DFT results

With TPSS, we obtain for MgLaAgPb2 [I-4m2] a cell volume per atom of 27.1 Å^3/atom.
Calculations on C10H10Cl2ZnN6O2 [P-1] (using the C10H10Cl2HgN6O2 cell parameters) with M11 yield a calculated minimum direct band gap of 8.889 eV.
Calculations on AlB2-type MnB2 [P6/mmm] (+3.38% shear strain between [1-100] and [0001]) with GGA-PBEsol yield a DOS within ~0.4 eV of EF of 0.273 states/eV per atom, an E_strain of 4.071 meV/atom and a tangential stress of 5.209 GPa.
Calculations on Pd5Bi [Cmme] (+2.25% [100] uniaxial strain) with HSE06 hybrid DFT yield a DOS within ~0.4 eV of EF of 0.409 states/eV per atom, an E_strain of 2.355 meV/atom and a uniaxial normal stress (compression negative) of 1.988 GPa.
Calculations on Pt2Cu2Al [R-3m] with r2SCAN meta-GGA yield a cell volume per atom of 13.8 Å^3/atom.
With r2SCAN meta-GGA, we obtain for TaTiRu3Co3 [P-4m2] a density of 11.38 g/cc, a mean distance to the closest neighbouring atom of 2.617 Å, a lattice parameter a of 3.728 Å, a cell parameter along the c axis of 7.445 Å and a mean Ti-site bond distance (CN = 12) of 2.649 Å.
Calculations on TlRbLa2O4 [P-6m2] with LDA (VWN) (remark: doubtful) yield a me* of 1.91 m₀.
Calculations on Ti5In2 [C2/m] with r2SCAN meta-GGA yield a DOS within ~0.2 eV of EF of 0.894 states/eV per atom.
With r2SCAN meta-GGA, we obtain for Na3ReH6 [Fm-3m] a DOS within ~0.2 eV of EF of 0.408 states/eV per atom, a spin polarization P close to the Fermi level of -100 % and a largest local spin magnetic moment μ_spin of 1.913 Bohr magnetons.
With r2SCAN meta-GGA, we obtain for Cu2SiSeS2 [Cc] (remark: without LO-TO splitting) a highest Γ-point phonon frequency of 518 cm^-1.
Calculations on Sc8ZrN6 [R-3] (at 1.5 GPa) with r2SCAN meta-GGA yield a volume strain εV of -1.105 %.
Calculations on Ba2TiO3H [Immm] with GGA-PBEsol yield an enthalpy of formation of -2.42 eV atom⁻¹.
Experiment gives GeP (C2/m) a band gap of 0.9 eV. With rev-vdW-DF2, we obtain for germanium phosphide [P-3m1] a calculated band gap of 0.00 eV.
Calculations on AgCu2Al4 [R-3m] (at a pressure of 6 GPa) with PET-OMAD-S (machine-learned potential) yield a cell volume per atom of 14.0 Å^3/atom.
With GGA-PBEsol, we obtain for Ga3BN2P2 [P3m1] an enthalpy of formation of 0.13 eV atom⁻¹.
With MACE-MPA-0 (machine-learned potential), we obtain for MoAu8 [I4/mmm] (remark: doubtful: it relaxed to a cell whose proportions differ from the given one's by over 8%) an incompressibility of 137 GPa.
With HSE06 hybrid DFT, we obtain for Li6PO5F [F-43m] (remark: doubtful) a hole effective mass mh* harmonically averaged over directions of 4.691 m₀.
Calculations on CoNiIr [P3m1] with SevenNet-0 (machine-learned potential) yield an enthalpy of formation of 0.09 eV atom⁻¹.
Calculations on cubic SrVO3 (+1.5% [110] uniaxial strain) with CHGNet 0.3.0 (machine-learned potential) yield an E_strain of 0.708 meV/atom and a uniaxial normal stress (compression negative) of 1.340 GPa.
With HSE06 hybrid DFT, we obtain for Ga5AlN3As3 [P3m1] ((0001) plane strained biaxially by +1.2%) a calculated band gap of 0.00 eV.
Calculations on C2ZnN2 [I-42d] (at a pressure of 4 GPa) with sX-LDA yield a calculated minimum direct band gap of 6.859 eV.
With HSE06 hybrid DFT, we obtain for Cs2TiF2I4 [C2/m] (using the Cs2TiF2Br4 cell parameters) a calculated minimum direct band gap of 1.554 eV and a median energy of optical transitions of 7.176 eV.
Calculations on V3MnSe8 [R-3m] with rev-vdW-DF2 (remark: not the ground state) yield a DOS within ~0.4 eV of EF of 0.700 states/eV per atom, a spin polarization P close to the Fermi level of 18.47 % and a largest local spin magnetic moment μ_spin of 2.788 Bohr magnetons.
Calculations on AlGaSSe2 [Cc] with evGW0@r2SCAN yield a calculated band gap of 3.51 eV.
Calculations on Ba5Mn5O13 [P4/m] with PET-OMat-S (machine-learned potential) (remark: without LO-TO splitting) yield a highest Γ-point phonon frequency of 473 cm^-1.
Calculations on NbPt2Se4Te2 [Cm] (+0.5% [010] uniaxial strain) with r2SCAN+rVV10 yield a lattice parameter a of 19.10 Å, a b lattice parameter of 3.722 Å, a cell parameter along the c axis of 6.032 Å, a density of 8.169 g/cc, a mean distance to the closest neighbouring atom of 2.549 Å and a shortest Se–neighbor distance in the first coordination shell of 2.444 Å.
Calculations on SrZn5 [F-43m] (using the SrAg5 cell parameters) with HSE06 hybrid DFT yield a calculated band gap of 0.00 eV.
Calculations on HfZr2TaSe8 [P2/m] with r2SCAN+D3(BJ) yield a cell volume per atom of 24.4 Å^3/atom.
With r2SCAN+rVV10, we obtain for Sc3C [R-3c] a DOS within ~0.2 eV of EF of 1.310 states/eV per atom.
With SevenNet-0 (machine-learned potential), we obtain for CsVCl6 [C2/m] an incompressibility of 10 GPa.
Calculations on Ba4PbSeI2 [P2/m] with r2SCAN meta-GGA yield a cell volume per atom of 44.5 Å^3/atom.
Calculations on Mn2PtPdNi4 [Pmm2] with GGA-PBEsol yield a DOS within ~0.2 eV of EF of 0.997 states/eV per atom, a spin polarization P close to the Fermi level of 7.71 % and a largest local spin magnetic moment μ_spin of 3.350 Bohr magnetons.